compound, space group, case, functional, remark, result, lab value
monoclinic CuHg2InTe4, Cm, +2.4% biaxial strain in the (010) plane, DFT-HSE06, -, theoretical band gap 0.2 eV, -
tetragonal CsTl2NbSe4, I-42m, -, DFT-PBEsol, -, E_f -0.7 eV per atom, -
tetragonal Hg5SeTe4, I-4m2, -, DFT (LDA), doubtful: it includes the strain energy of another functional's geometry, E_f -0.1 eV per atom, -
orthorhombic Ta3Nb5Pt2, Amm2, -, DFT-r2SCAN, without LO-TO splitting, ω_max(Γ) 234 cm-1, -
rhombohedral Cd3ZnSe4, R3m, at 1 GPa, DFT-PBEsol, -, softest optical mode frequency at q = 0 (negative if unstable) 26.72 cm-1, -
tetragonal Al4PAs2Sb, I-4, -, PET-OMAD-S (machine-learned potential), -, Hill shear modulus 35.64 GPa; VRH-averaged elastic modulus E 90.57 GPa; elastic stiffness coefficient c11 98.28 GPa; elastic stiffness coefficient c12 49.97 GPa; elastic stiffness coefficient c13 49.66 GPa; elastic stiffness coefficient c33 96.85 GPa, -
cubic Sc2AlHg, Fm-3m, on the lattice of Sc2AlIn, MS0, -, average DOS within approximately ±0.2 eV of the Fermi level 0.694 states/eV per atom; average v_F 3.542 10⁵ m/s, -
tetragonal Ti2NbSi2, P4/mbm, +1.5% uniaxial strain along [110], PET-OMat-S (machine-learned potential), without LO-TO splitting, ω_max(Γ) 456 cm-1, -
SnGe3Se3Te, Pm, -, DFT-HSE06, -, theoretical band gap 1.0 eV, -
monoclinic Al5Sb2As3, Cm, -, DFT-r2SCAN, -, density 3.952 g/cm3; mean nearest-neighbour (NN) spacing 2.501 Å; lattice parameter a 13.79 Å; length of lattice vector b 4.155 Å; unit-cell parameter c 10.17 Å; lattice angle β of the conventional cell 119.6 °, -
orthorhombic BaSrMgTe3, Cmcm, on the lattice of BaCaMgTe3, DFT-PBEsol, -, theoretical band gap 1.3 eV, -
rhombohedral LiRhO2, R3m, -, DFT-PBEsol, -, volume 10 Å3/atom, -
rhombohedral LiAlO2, R-3m, on the lattice of LiRhO2, DFT-PBEsol, -, mean nearest-neighbour (NN) spacing 2.061 Å; avg. NN distance at the Al site (6 neighbors) 2.010 Å, -
orthorhombic MnSn4, Fmmm, -, DFT-PBEsol, -, lattice parameter a 6.235 Å; length of lattice vector b 6.264 Å; unit-cell parameter c 12.16 Å; density 7.405 g/cm3; mean nearest-neighbour (NN) spacing 2.711 Å, -
Sc2Hf2BiSb, I4mm, -, DFT-PBEsol, -, theoretical band gap 0.0 eV, -
tetragonal Zr3ScAu4, I4mm, -, MACE-MPA-0 (machine-learned potential), without LO-TO splitting, ω_max(Γ) 201 cm-1, -
rhombohedral NaLi2As, R3m, -, MACE-MPA-0 (machine-learned potential), -, Hill shear modulus 16.45 GPa; VRH-averaged elastic modulus E 40.87 GPa; elastic stiffness coefficient c11 79.17 GPa; elastic stiffness coefficient c12 19.70 GPa; elastic stiffness coefficient c13 8.65 GPa; elastic stiffness coefficient c33 32.15 GPa, -
rhombohedral Cu3Se2, R32, on the lattice of Pd3Se2, DFT-r2SCAN, doubtful, intrinsic resistivity at 300 K 243 uOhm cm, -
triclinic ZnGa2Se3Te, P1, -, rSCAN, -, theoretical band gap 1.7 eV, -
AgAlS2, P3m1, +1.12% shear strain between [0001] and [11-20], DFT-HSE06, -, theoretical smallest direct gap 2.949 eV; strain energy 0.160 meV atom⁻¹; shearing stress 0.248 GPa, "unstrained AgAlS2 (I-42d): band gap 3.13 eV (single crystal, room-temperature gap)"
cubic ScZrRuIr, F-43m, -, AM05, -, average DOS within approximately ±0.2 eV of the Fermi level 0.249 states/eV per atom, -
Ir2PtCu2Al3, Cmm2, -, HSE12s, -, theoretical band gap 0.0 eV, -
trigonal Sr2LaFe2RuO9, P-3m1, -, DFT-r2SCAN, -, E_f -2.4 eV per atom, -
D019 Fe3Ga, P63/mmc, "+1.6% uniaxial strain along [0001], other dimensions held", DFT-HSE06, doubtful, softest optical mode frequency at q = 0 (negative if unstable) 80.81 cm-1, -
tetragonal CaCu2SiP, I4mm, -, DFT-HSE06, without LO-TO splitting, ω_max(Γ) 452 cm-1, -
monoclinic ScBi3Se2Te4, Pm, -, HSE06+D3(BJ), -, CBM effective mass 0.26 m_e, -
monoclinic InGaAl2P2Sb2, P2, -, PBEsol+D3(BJ)+SOC, doubtful: the gap is so narrow that the bands may be inverted, CBM effective mass 0.13 m_e, -
monoclinic V4Se4BrCl3, Cm, -, rVV10, -, volume 22 Å3/atom, -
monoclinic MgCd2HgTe4, Pm, at 4 GPa, DFT-r2SCAN, -, volume 32 Å3/atom, -
orthorhombic SrSnO3, Imma, +2.25% shear strain between [001] and [100], DFT-r2SCAN, -, static k value 17, "unstrained SrSnO3 (perovskite, Pnma): static permittivity 18 (ceramic, 293 K, at 1 MHz)"
tetragonal TaMo2, P4/mmm, -, MS2, -, volume 16 Å3/atom, -
rhombohedral TiMo6, R-3m, on the lattice of VMo6, DFT-HSE06, -, theoretical band gap 0.0 eV, -